Simulation summary

| Formula | Space group | Case | lab value | Functional | V/N [Å^3/atom] |
|---|---|---|---|---|---|
| ordered Sr5N2Se0.5S1.5 | #1 | - | - | PBEsol | 24.7 |
| SiO2 | #14 | biaxially strained by -2.25% in the (100) plane | unstrained SiO2 (P3221): volume 12.58 Å³/atom (298 K, diffraction) | r2SCAN | 15.2 |
| NbGeO4 | #65 | biaxially strained by +1% in the (001) plane | - | PET-OMAD-S (machine-learned potential) | 10.7 |
| La3Rh4Si4 | Immm | - | - | PBEsol | 19.1 |
| Mn5In | #65 | - | - | MACE-MPA-0 (machine-learned potential) | 13.1 |
| ordered PbS0.5Se0.5 | #160 | - | - | optPBE-vdW | 29.9 |
| Nb2RhCu3Al2 | #156 | - | - | PBEsol | 14.4 |
| Cr2Fe | #69 | - | - | MEAM (force field) | 11.9 |
| In5GaP4Sb2 | Pmm2 | - | - | BEEF-vdW | 28.9 |
| InGa2AlAs4 | Pm | -1.5% uniaxial strain along [100] | - | PBEsol | 24.0 |
| ordered RbMg0.5Cd0.5F3 | #225 | biaxially strained by -1% in the (001) plane | - | SevenNet-l3i5+D3(BJ) (machine-learned potential) | 15.3 |
| C6H4BrNO3 | #14 | - | volume 12.58 Å³/atom (293 K, diffraction) | r²SCAN+D3(BJ) | 11.8 |